monoclinic O₄SiSn (C2), under biaxial strain of +1.2% in the (010) plane | HSE06@PBE | computed smallest direct gap 4.087 eV
Hg2GeSe4 (I-4), +1% biaxial strain in the (100) plane | HSE06@PBE | computed smallest direct gap 1.150 eV; vs lab value: unstrained Hg2GeSe4 (I-4): band gap 1.17 eV (powder, UV-vis diffuse reflectance)
monoclinic HZO (HfZrO₄) (P2₁/m), under biaxial strain of -1.5% in the (010) plane | HSE06@PBE | computed smallest direct gap 6.261 eV
cubic AsLiMg (F4̄3m), ε_[001] = -0.75%, uniaxial | PBE+D2 | computed smallest direct gap 1.804 eV
orthorhombic PbS₂Sn (Pmc2₁) | LDA | computed smallest direct gap 0.905 eV
ZnO (F-43m), -1.5% biaxial strain in the (111) plane | GW (G0W0 from PBE) | computed smallest direct gap 1.704 eV; vs lab value: unstrained ZnO (zinc blende, F-43m): band gap 3.27 eV
tetragonal CdClI₂Rb (P4/mmm), at a pressure of 4 GPa | HSE06 | computed smallest direct gap 1.976 eV
tetragonal lithium tetrabromoaluminate (LiAlBr₄) (P4̄m2) | GW (G0W0 from LDA) | computed smallest direct gap 1.638 eV
tetragonal HfO₆Pb₂Sn (P4/mmm) | PBE | computed smallest direct gap 2.526 eV
pyrite-type MgTe2 (Pa-3), +1.5% biaxial strain in the (111) plane, other dimensions held | HSE06@PBE | computed smallest direct gap 1.853 eV
cubic potassium iodide (KI) (Pm3̄m) | HSE06@PBE | computed smallest direct gap 4.597 eV; vs lab value: KI (rocksalt, Fm-3m): band gap 6.2 eV
tetragonal AuNa₃O₃ (P4₂/mnm) | PBE0 | computed smallest direct gap 4.537 eV
tetragonal GePbSi₁₄ (P4̄2m), +1.6% [001] uniaxial strain, lateral dimensions fixed | PBE (remark: doubtful: the gap is so narrow that the bands may be crossed or inverted) | computed smallest direct gap 0.067 eV
trigonal GaIn₃SSe₃ (P3m1), (0001) in-plane biaxial strain of +3%, no out-of-plane cell relaxation | PBE+D3(BJ) (remark: doubtful: the gap is so narrow that the bands may be crossed or inverted) | computed smallest direct gap 0.056 eV
cubic MgO₄Zn₃ (P4̄3m) | GLLB-SC | computed smallest direct gap 3.165 eV; vs lab value: MgO4Zn3 (alloy, P63mc): band gap 3.83 eV (film, optical absorption)
monoclinic Ba₄GaO₈Ta (C2/m), ε_[100] = +3.6%, uniaxial | HSE06@PBE | computed smallest direct gap 5.014 eV